Simulation summary

Compound, Symmetry, System, Functional, Remark, Highest optical phonon frequency at Γ [1/cm], experiment
antifluorite dipotassium oxide, -, -, LDA, without LO-TO splitting, 246, -
TaRu2Al, P4/mmm, -, GGA-PBEsol, without LO-TO splitting, 326, -
MgBNi₃, "Pm-3m, No. 221", -, PET-OMAD-S (machine-learned potential), without LO-TO splitting, 654, -
rock salt niobium monocarbide, -, (111) plane strained biaxially by +0.8%, r²SCAN, without LO-TO splitting, 503, "unstrained NbC (Fm-3m): zone-centre TO phonon = 17 THz (zone-centre optical mode, TO and LO not distinguished)"
Ca₂PI, "R-3m, No. 166", -, GGA-PBEsol, without LO-TO splitting, 255, -
titanium germanide (TiGe), "P6₃/mmc, No. 194", -, GGA-PBEsol, without LO-TO splitting, 331, -
AlBNAs, R3m, +2.4% biaxial strain in the (10-10) plane, GGA-PBEsol, without LO-TO splitting, 810, -
rock-salt NaBr, Fm-3m, -, rSCAN, without LO-TO splitting, 142, "NaBr (Fm-3m): highest zone-centre phonon = 135 cm⁻¹ (film, far-infrared transmission)"
hafnium tungsten ruthenium carbide (HfWRuC), "P-6m2, No. 187", -, GGA-PBEsol, without LO-TO splitting, 663, -
gamma titanium aluminide, -, at 2 gigapascals, GGA-PBE, without LO-TO splitting, 309, -
2H-silicon carbide, -, at 6 gigapascals, Vashishta (force field), without LO-TO splitting, 1048, "SiC (3-layer polytype, F-43m) at ambient pressure: highest zone-centre phonon = 795 cm⁻¹ (Raman)"
antifluorite disodium oxide, -, -, GGA-PBEsol, without LO-TO splitting, 281, -
K2ZnF4, I4/mmm, -, GGA-PBEsol, without LO-TO splitting, 423, -
AlB2-type hafnium diboride, "P6/mmm, No. 191", at 5 gigapascals, PET-OMAD-S (machine-learned potential), without LO-TO splitting, 786, -
barium magnesium tungsten sulfide (Ba₂MgWS₆), "Fm-3m, No. 225", -, PET-MAD-S 1.6 (machine-learned potential), without LO-TO splitting, 460, -
InB₃N₄, "P-43m, No. 215", -, GGA-PBEsol, without LO-TO splitting, 994, -
yttrium disilicide, "P6/mmm, No. 191", -, GGA-PBEsol, without LO-TO splitting, 418, -
ZrTiN2, P-6m2, on the lattice of ZrMoN2, MACE-MPA-0 (machine-learned potential), doubtful: it relaxed to a cell whose proportions differ from the given one's by over 8%; without LO-TO splitting, 578, -
cubic aluminum antimonide, -, -, GGA-PBE, without LO-TO splitting, 304, highest zone-centre phonon = 319 cm⁻¹ (infrared reststrahlen reflectivity)
delafossite CuAlO2, R-3m, -0.75% uniaxial strain along [11-20], GGA-PBEsol, without LO-TO splitting, 755, "unstrained CuAlO2 (delafossite, R-3m): highest zone-centre phonon = 767 cm⁻¹ (powder, Raman spectroscopy)"
La2S3, P-3m1, -, GGA-PBEsol, without LO-TO splitting, 267, -
antifluorite magnesium stannide, "Fm-3m, No. 225", in the Mg₂Pb lattice, PET-OMAD-S (machine-learned potential), without LO-TO splitting, 197, "unstrained Mg2Sn (antifluorite, Fm-3m): highest zone-centre phonon = 221 cm⁻¹ (ceramic, 300 K, Raman spectroscopy)"
Heusler YCu₂In, "Fm-3m, No. 225", -, PET-OMAD-S (machine-learned potential), without LO-TO splitting, 191, -
Al₄P₃As, "R3m, No. 160", -, GFN1-xTB (tight binding), without LO-TO splitting, 423, -